Calculated properties

formula	space group	case	theory	remark	result	experiment
layered perovskite Sr2RuO4	I4/mmm	-	r2SCAN	-	E_coh 5.39 eV atom⁻¹	-
Fe2Ca3Si3O12 garnet	-	-	rVV10	-	a-axis length 12.184 angstrom	a = 12.048 Å (298 K, X-ray powder diffraction)
Ca2Fe2O5	Pnma	-	rVV10	in its own antiferromagnetic order	net magnetic moment μ 0.00 μ_B/atom	-
orthorhombic TiOBr (titanium oxybromide)	Pmmn	-	B3LYP	it relaxed far from the starting structure	a-axis length 3.573 angstrom; cell parameter along the b axis 3.791 angstrom; unit cell dimension c 13.093 angstrom	a = 3.487, b = 3.787, c = 8.529 Å (diffraction, on the paper's own axes)
cubic Laves phase Rh2Sm	-	-	revTPSS	-	formation enthalpy -0.65 eV atom⁻¹	formation enthalpy -197 kJ/mol, or -0.679 eV per atom (by direct synthesis calorimetry)
tetragonal Th3Si2	P4/mbm	-	r2SCANh	-	a-axis length 7.881 angstrom; unit cell dimension c 4.145 angstrom	a = 7.835, c = 4.154 Å (tetragonal)
chalcopyrite AgGaS2	I-42d	-	HSEsol	-	θ_Debye 269 K	Debye temperature 255 K (single crystal)
orthorhombic PdK2Se10	Pbam	-	PBEsol	-	formation enthalpy -0.38 eV atom⁻¹	-
sillenite TiBi12O20	-	-	MS2	-	bulk elastic modulus 60 GPa	-
wakefieldite (cerium vanadate)	-	-	r2SCANh	-	a-axis length 7.381 angstrom; unit cell dimension c 6.489 angstrom	a = 7.354, c = 6.488 Å (wakefieldite, zircon type, natural mineral with small Pb content)
trigonal ZnMn2As2	P-3m1	-	r2SCAN0	-	theoretical bandgap 2.02 eV	-
orthorhombic RbSb	P212121	-	HSEsol	-	theoretical smallest direct gap 1.10 eV	band gap 0.88 eV
orthorhombic V4KO10	Cmcm	-	RPBE	it relaxed far from the starting structure	a-axis length 3.669 angstrom; cell parameter along the b axis 11.479 angstrom; unit cell dimension c 23.814 angstrom	a = 3.678, b = 11.612, c = 18.633 Å (diffraction, on the paper's own axes)
Bi2CdS4	C2/m	-	BEEF-vdW	-	formation enthalpy -0.46 eV atom⁻¹	-
β-brass (CuZn)	Pm-3m	-	vdW-DF2	-	formation enthalpy -0.02 eV atom⁻¹	formation enthalpy -23.45 kJ/mol (β′, 298 K)
orthorhombic Tl3PS4 (thallium tetrathiophosphate)	Pnma	-	revTPSS	-	theoretical bandgap 2.05 eV	band gap 2.0 eV (from S K emission and absorption edges, error 0.2 eV, X-ray emission and absorption)
rock salt uranium monoxide	-	-	BLYP	-	cell volume per atom 15.3 Å3/atom	volume 14.89 Å³/atom (diffraction)
trigonal In3Pd2	P-3m1	-	r2SCAN+D3	-	formation enthalpy -0.56 eV atom⁻¹	formation enthalpy -276.2 kJ/mol, or -0.5726 eV/atom (powder, 320 K, liquid-tin solution calorimetry)
orthorhombic AgCs2F4	Cmce	-	HSEsol	-	cell volume per atom 20.8 Å3/atom	AgCs2F4 (I4/mmm): volume 21.27 Å³/atom (diffraction)
orthorhombic PbAlO4B	Pnma	-	PBEsol	-	isotropic shear modulus 46.8 GPa; tensile modulus (isotropic) 117 GPa; orientation-averaged Poisson's ratio 0.252; elastic stiffness constant C11 76.7 GPa; elastic stiffness constant C12 34.2 GPa; elastic stiffness constant C13 82.3 GPa	-
alpha-tin selenide	Pnma	-	r2SCAN+rVV10	-	cell volume per atom 27.2 Å3/atom	SnSe (Fm-3m): volume 27.27 Å³/atom (diffraction)
alpha-tellurium dioxide	P41212	at the r2SCAN geometry	r2SCAN with independent particles and HSE06's gap, at 589 nm	-	refractive index 2.29; birefringence 0.126	refractive index 2.26 (at 633 nm), size of the birefringence 0.16 (paratellurite, single crystal, at 589 nm)
CsOs2O6	Fd-3m	-	r2SCAN+D4	-	spin contribution to the Os magnetic moment 0.65 μ_B	-
C14 Fe2Sc	P63/mmc	-	rev-vdW-DF2	-	net magnetic moment μ 0.83 μ_B/atom	net moment 0.773 μB/atom (at 4 K, from magnetisation isotherms, on a powder)
Fe2P-type Pd2Ge	-	-	revTPSS	-	cell volume per atom 14.6 Å3/atom	-
tetragonal AgTi2	I4/mmm	-	vdW-DF3-opt2	-	formation enthalpy -0.07 eV atom⁻¹	formation enthalpy -6.901 kJ/mol (powder, direct synthesis calorimetry)
rock salt magnesium sulfide	Fm-3m	-	optB88-vdW	-	a-axis length 5.217 angstrom	a = 5.2 Å (cubic, 298 K)
Ce6Si4S17	P-1	-	revPBE	-	net magnetic moment μ 0.08 μ_B/atom	-
tetragonal CuSr2O2Br2	I4/mmm	-	B3LYP	it relaxed far from the starting structure; in its own antiferromagnetic order	net magnetic moment μ 0.00 μ_B/atom	-
tetragonal CuFeSe2 (copper iron selenide)	P-42m	-	RPBE	-	spin contribution to the Fe magnetic moment 2.97 μ_B	-
tetragonal CdSiP2 (cadmium silicon phosphide)	I-42d	-	OFR2	without LO-TO splitting	highest optical phonon frequency at Γ 473 cm-1	-
rhombohedral Sn2Co3S2	R-3m	-	OFR2	-	a-axis length 5.326 angstrom; unit cell dimension c 12.973 angstrom	a = 5.359 Å (rhombohedral, 110 K)